CuNbO3 (No. 167) | PBEsol | formation energy -2.0 eV per atom
Au3Bi2 (P-3m1) | SevenNet-0 (machine-learned potential) | formation energy 0.0 eV per atom
ordered CuCl0.5Br0.5 (No. 156) | r2SCAN | formation energy -0.5 eV per atom
ordered VW0.5Mo0.5S4 (No. 25) | LDA (remark: doubtful: it includes the strain energy of another functional's geometry) | formation energy -1.1 eV per atom
CSiSnTi (No. 160) | rev-vdW-DF2 | formation energy 0.3 eV per atom
ordered GeS0.5Se0.5 (No. 31) | revTPSS (remark: doubtful: it includes the strain energy of another functional's geometry) | formation energy -0.3 eV per atom
ordered AlP0.25As0.75 (No. 25) | PBE (remark: doubtful: it includes the strain energy of another functional's geometry) | formation energy -0.5 eV per atom
ordered Hg0.5Zn0.5S (No. 186) | PBEsol | formation energy -0.5 eV per atom
ordered Ca0.5Sr0.5ZrO3 (No. 38) | PBE (remark: doubtful: it includes the strain energy of another functional's geometry) | formation energy -3.2 eV per atom
In3Pd2 (No. 164) | PBE | formation energy -0.5 eV per atom; vs experimental value: formation enthalpy -285 kJ/mol (at 300 K, by direct drop calorimetry)
CoFe2Pd (No. 166) | PET-OMat-S (machine-learned potential) | formation energy 0.1 eV per atom
NbSF2 (P4/mmm) | MS2 | formation energy -2.0 eV per atom
In3Au2AlSb6 (C222) | SevenNet-0 (machine-learned potential) | formation energy -0.1 eV per atom
MoRu2Al (Fm-3m) | r2SCAN+SOC (remark: doubtful: it includes the strain energy of another functional's geometry) | formation energy -0.3 eV per atom
Ho2La5Mn4C9 (C2/m) | PBE | formation energy -0.2 eV per atom
wurtzite InN (P63mc) | PBEsol | formation energy 0.0 eV per atom; vs experimental value: formation enthalpy -4.8 kcal/mol (298 K)
ordered PbTi0.5Zr0.5O3 (No. 107) | PBEsol | formation energy -2.5 eV per atom
Br6PbRb2Sr (No. 14) | PBE | formation energy -1.7 eV per atom
ordered NiGe0.25Si0.75 (No. 6) | r2SCAN (remark: doubtful: it includes the strain energy of another functional's geometry) | formation energy -0.4 eV per atom
BiInSe2Te (No. 160) | vdW-DF-C09 | formation energy -0.4 eV per atom
InVO4 (I41/a) | PBEsol | formation energy -2.1 eV per atom
ordered Sn0.625Ge0.125Si0.25 (No. 8) | PBE | formation energy 0.1 eV per atom
Ba2SrZr3O9 (Cmmm) | LDA (remark: doubtful: it includes the strain energy of another functional's geometry) | formation energy -3.8 eV per atom
Se4SnW (No. 187) | rev-vdW-DF2 | formation energy -0.2 eV per atom